DFT results

When Cu2CdSnTe2Se2 in C2 is calculated with HSE06, the calculated band gap is 0.73 eV.
We ran r2SCAN on a MnIrBr₆(130) slab in C2/m and found that its specific surface energy is 0.04 J/m^2.
When HfZnAl₂ in P4/mmm is calculated with r2SCAN, the volume is 16.3 Å3/atom.
When Y₇In₃N₂ in Cmmm is calculated with PBEsol, the formation energy per atom is -0.99 eV per atom.
When Sr₄MgIn₃ in Im3̄m is calculated with r2SCAN, the incompressibility is 28 GPa.
When AgMgF₃ in Pnma is calculated with r2SCAN+rVV10, the net magnetization is 0.00 μB per atom.
We ran r2SCAN on a CoSbS(211) slab in P2₁3 (NM calculation) (remark: may be polar) and found that its specific surface energy is 1.23 J/m^2.
When BaSe3 (P-421m) is measured, the volume is 28.15 Å³/atom (diffraction). When BaSe₃ in P4̄2₁m is calculated with r2SCAN, the volume is 29.0 Å3/atom.
We ran r2SCAN's bands fitted to HSE06's (without spin-orbit coupling) on NaBeAs in P6₃/mmc (temperature: 900, bands: hse06, carriers: holes, doping: 19) and found that its HSE06 energy gap Eg of the underlying band structure is 1.99 eV.
When defect chalcopyrite CdGa₂Te₄ (bands: r2scan, direction: fastest, kelvin: 300, field: 20, length: 50) is calculated with Monte Carlo on r2SCAN's valleys, the Monte Carlo electron mobility along the field is 180 cm²/Vs.
When TlAlF4 in C2/c is calculated with PBE0, the calculated band gap is 6.31 eV.
We ran PBEsol+DMFT at 600 K, paramagnetic, with an assumed rate for phonons on cubic perovskite SrFeO₃ in Pm3̄m (double counting: following, bands: pbesol, kelvin: 600) and found that its DMFT resistivity in the paramagnetic state at 600 K is 460 μΩ·cm and its thermopower S (DMFT, PM phase, 600 K) is -3 μV/K.
When Ca3N2 (α, anti-bixbyite, Ia-3) is measured, the band gap is 1.55 eV. We ran HSE06 on β-Ca₃N₂ and found that its calculated band gap is 1.71 eV.
When BaYCuTe₃ in Cmcm is calculated with HSE06, the formation energy per atom is -1.50 eV per atom.
We ran r2SCANh on Bi₃GaO₆ in Cmc2₁ (remark: without LO-TO splitting) and found that its highest Γ-point phonon frequency is 650 1/cm.
We ran r2SCAN+rVV10 on TlYS₂ in R3̄m and found that its net magnetization is 0.00 μB per atom.